Simulation summary

[r²SCANh] pyrite-type zinc disulfide: atomic volume = 17.5 Å^3/atom
[vdW-DF3-opt2] trigonal Ni31Si12 (No. 150): atomic volume = 10.8 Å^3/atom [measured: volume = 11.01 Å³/atom (diffraction)]
[optB88-vdW] calcite (calcium carbonate): calculated VBM–CBM gap = 5.09 eV
[GGA-PBEsol] alpha-bismuth triborate: cell length a = 6.980 angstrom, unit-cell parameter b = 5.264 angstrom, cell parameter along the c axis = 6.572 angstrom, angle between the a and c axes = 105.23 ° [measured: a = 7.12, b = 4.995, c = 6.508 Å (four-circle X-ray diffraction, on the paper's own axes)]
[MS2] Heusler MnRu2Si (No. 225): atomic volume = 12.6 Å^3/atom
[GGA-PBE] tetragonal erbium orthovanadate (No. 141): atomic volume = 13.3 Å^3/atom [measured: volume = 13.17 Å³/atom (diffraction)]
[BEEF-vdW] Rb2Zn3(SeO3)4 (P21/c): cell length a = 14.431 angstrom, unit-cell parameter b = 7.413 angstrom, cell parameter along the c axis = 15.010 angstrom, angle between the a and c axes = 94.17 °
[vdW-DF-cx] cubic Sn3Ce (No. 221): isotropic shear modulus = 35.6 GPa, polycrystalline Young's modulus E = 90.6 GPa, ν (polycrystalline) = 0.274, elastic modulus C11 = 101 GPa, elastic modulus C12 = 49.9 GPa, elastic modulus C13 = 49.9 GPa [measured: Young's modulus = 69 GPa (nanoindentation), C11 = 81 GPa]